r2SCAN predicts that A15 Mo3Ge (Pm-3n) has a ρ of 9.91 g/cm³ and a N(EF) of 0.49 per eV per atom. Measurements on it find a density of 9.7 g/cm³ (cubic).
r2SCAN gives trirutile lithium hexafluorogermanate a volume per atom of 10.2 A^3/atom. Experimentally, Li2GeF6 (P321) has a volume of 10.48 Å³/atom (diffraction).
r2SCAN gives LiSbS2 (R-3) a ρ of 3.60 g/cm³, an energy relative to the most stable decomposition products of 16 meV/atom and a crystal binding energy relative to isolated atoms of 3.28 eV atom⁻¹.
r2SCAN gives orthorhombic lanthanum rhodium germanide LaRhGe2 (Cmcm) a volume per atom of 20.7 A^3/atom.
r2SCAN+rVV10 predicts that rhombohedral Tl4V2O7 (thallium pyrovanadate) (R-3m) has an E_form of -1.80 eV atom⁻¹.
a calculation of effective masses (r2SCAN on HSE06+D3's structure, without spin-orbit coupling) predicts that trigonal CuSi2I3 (P-3m1) has a mean hole effective mass mh* of 1.66 mₑ, a conduction-band density of states effective mass of 1.30 mₑ, an electron effective mass in the lightest direction of 0.21 mₑ, a maximum directional electron effective mass of 40.47 mₑ, a vertical energy gap from the conduction band edge to the next band up of 0.04 eV and a density of states effective mass of holes mdh of 2.20 mₑ.
HSE06 predicts that orthorhombic BiMg2O2(PO4) (Cmcm) has a calculated E_gap of 5.09 eV.
r2SCAN predicts that orthorhombic tantalum molybdenum boride TaMoB2 (Amm2) (substrate: Si(111)) has a misfit strain for the best simple lattice match to Si(111) of 22.1 % and a minimum coincidence cell area A_min on Si(111) (misfit ≤ 2%) of 180 Å².